Simulation summary

RPBE gives CuIr in P4/mmm (remark: doubtful: it includes the strain energy of another functional's geometry) a mixing energy relative to Ir and Cu in the Fm-3m structure of 269.9 meV atom⁻¹. DFT-r2SCAN gives L12 YPt3 in Pm-3m (+1% (001) biaxial strain) a lowest zone-centre optic mode frequency (negative when imaginary) of 110.4 1/cm. DFT-PBEsol gives 3R-ScCuO2 (+3% (10-10) biaxial strain) an a-axis lattice constant of 3.175 Å, a lattice parameter c of 17.49 Å, a crystallographic density Dx of 4.467 g/cm³, an avg. NN distance rNN of 1.922 Å, a distance from copper to the closest atom in its first coordination shell of 1.860 Å and a maximum distance from Cu to its first-shell neighbors of 1.860 Å. In the lab, unstrained ScCuO2 (R-3m) shows a = 3.216, c = 17.089 Å (diffraction). vdW-DF-C09 gives NiAl5 in P4/mmm a N(E) within ~0.2 eV of EF of 0.377 states/eV per atom. PET-OMAD-S (machine-learned potential) predicts that NbMo in P21/m has a formation energy of -0.07 eV/atom. DFT-r2SCAN predicts that full-Heusler HfNi2Sn in Fm-3m has a cell volume per atom of 15.1 A^3/atom. As measured, HfNi2Sn (Fm-3m) has a volume of 15.19 Å³/atom (diffraction). DFT-PBEsol predicts that half-Heusler LiAlSi (-1% (110) biaxial strain) has a strain energy per atom of 1.669 meV atom⁻¹ and an average in-plane stress (tensile positive) of -1.607 GPa. PW91 gives SrTe in Fm-3m (constrained to the BaTe lattice) a calculated band-gap energy of 2.06 eV. Experiment gives unstrained SrTe (Fm-3m) a smallest direct gap of 3.6 eV (optical spectroscopy). DFT-PBEsol predicts that ZnSiN2 in P3m1 (+1% (0001) biaxial strain) has a reciprocal of the direction-averaged inverse hole effective mass of 0.610 mₑ, an isotropic shear modulus μ (Hill approximation) of 92.67 GPa, a VRH Young's modulus of 236.3 GPa, an elastic stiffness coefficient c11 of 304.6 GPa and an elastic stiffness coefficient c12 of 116.9 GPa. PET-OMAD-S (machine-learned potential) gives AlB2-type TiB2 in P6/mmm a K0 of 243 GPa. Measurements on it find a bulk modulus of 260 GPa (powder, high-pressure X-ray diffraction). DFT-PBEsol predicts that L12 Pt3Ag in Pm-3m has a cell volume per atom of 15.3 A^3/atom. Measurements on Pt3Ag (Pm-3m) find a volume of 14.83 Å³/atom (diffraction). DFT-PBEsol gives breithauptite (NiSb) an elastic Debye temperature θD of 327.9 K.